Computed values

We ran PBEsol on Ti2VN3 (titanium vanadium nitride) (I4/mmm) and found that its ΔEf is -1.70 eV per atom. We ran r2SCAN on Mg2Hg3ZnTe6 (magnesium mercury zinc telluride) (Cm) (remark: doubtful: it includes the strain energy of another functional's geometry) and found that its ΔEf is -0.52 eV per atom. When B6P5N (P31m) is calculated with r2SCAN (remark: doubtful: it includes the strain energy of another functional's geometry), the ΔEf is -0.42 eV per atom. We ran PET-MAD-S 1.6 (machine-learned potential) on NbWMo2S8 (niobium tungsten molybdenum sulfide) (Pmm2) (remark: doubtful: it includes the strain energy of another functional's geometry) and found that its ΔEf is -1.03 eV per atom. We ran PBE on a free-standing 2D crystal of SiGe5P6 and found that its ΔEf is -0.04 eV per atom. We ran PBE+D3(BJ) on In3GaP4 (Amm2) and found that its ΔEf is -0.23 eV per atom. We ran PBEsol on intermetallic RhCoNi3 (Imm2) and found that its ΔEf is 0.04 eV per atom. We ran PBE on CoNiF4 (cobalt nickel fluoride) (Cmmm) and found that its ΔEf is -1.68 eV per atom. We ran MACE-MPA-0 (machine-learned potential) on PbSnSTe (R3m) and found that its ΔEf is -0.41 eV per atom. We ran PBEsol on LiTiO2 (lithium titanium oxide) (P4/mmm) and found that its ΔEf is -2.80 eV per atom. When Sr4Hf3ZrO12 (strontium hafnium zirconium oxide) (P4/m) is calculated with PBE, the ΔEf is -3.53 eV per atom. When NaSrP (sodium strontium phosphide) (P-62m) is calculated with PBE, the ΔEf is -0.82 eV per atom. When intermetallic BeNi (Pm-3m) is calculated with LDA (remark: doubtful: it includes the strain energy of another functional's geometry), the ΔEf is -0.50 eV per atom. We ran LDA on Cs4SnGeICl11 (Cm) (remark: doubtful: it includes the strain energy of another functional's geometry) and found that its ΔEf is -1.65 eV per atom. When W2CrMoO12 (tungsten chromium molybdenum oxide) (Amm2) is calculated with PBEsol, the ΔEf is -1.94 eV per atom. We ran LDA on a free-standing 2D crystal of WSSe (Cm) (thickness 1 layer) (remark: doubtful: it includes the strain energy of another functional's geometry) and found that its ΔEf is -0.75 eV per atom. When Hf2ZrSe3Te3 (Cm) is calculated with MACE-MPA-0 (machine-learned potential) (remark: doubtful: it includes the strain energy of another functional's geometry), the ΔEf is -1.09 eV per atom. When high-temperature tetragonal NbPO5 is calculated with r2SCAN, the ΔEf is -2.69 eV per atom. We ran PBEsol on GaAl2Sb3 (gallium aluminum antimonide) (Imm2) and found that its ΔEf is -0.11 eV per atom. When Sc2Al3GaN6 (Cm) is calculated with PBEsol, the ΔEf is -1.33 eV per atom. When YSc7N8 (C2/m) is calculated with PET-OMat-S (machine-learned potential), the ΔEf is -1.92 eV per atom. We ran WC on Sn2SiGeO8 (Immm) (remark: doubtful: it includes the strain energy of another functional's geometry) and found that its ΔEf is -1.87 eV per atom. We ran PBEsol on YTaO4 (yttrium tantalum oxide) (P21) and found that its ΔEf is -3.28 eV per atom. When YTaO4 (M' monoclinic, P2/c) is measured, the formation enthalpy is -2067 kJ/mol (powder, 298 K, oxide melt solution calorimetry with literature oxide enthalpies). When Cd2Zn3S4Se (R3m) is calculated with PET-MAD-S 1.6 (machine-learned potential), the ΔEf is -0.89 eV per atom. When a sheet of Mo3S4Se2 (Cm) (1 layer) is calculated with LDA (remark: doubtful: it includes the strain energy of another functional's geometry), the ΔEf is -0.92 eV per atom. We ran r2SCAN on dreyerite (BiVO4) and found that its ΔEf is -2.15 eV per atom. When intermetallic NbMo2 (P-3m1) is calculated with r2SCAN, the ΔEf is -0.09 eV per atom. We ran PBE on Mg2CdZn2CuO6 (Cm) and found that its ΔEf is -1.57 eV per atom. We ran MACE-MPA-0+D3(BJ) (machine-learned potential) on YScTa2O8 (yttrium scandium tantalum oxide) (P2) and found that its ΔEf is -3.43 eV per atom. We ran RPBE on Mn2CdSi (P4/mmm) (remark: doubtful: it includes the strain energy of another functional's geometry) and found that its ΔEf is 0.02 eV per atom. We ran PBE+D3(BJ) on NaLiH8N6C6O8 (P1) and found that its ΔEf is -0.92 eV per atom. We ran PBEsol on sinoite (Si2N2O) (remark: doubtful: it includes the strain energy of another functional's geometry) and found that its ΔEf is -1.77 eV per atom. In experiments on it, the formation enthalpy is -925 kJ/mol (sinoite, 298.15 K).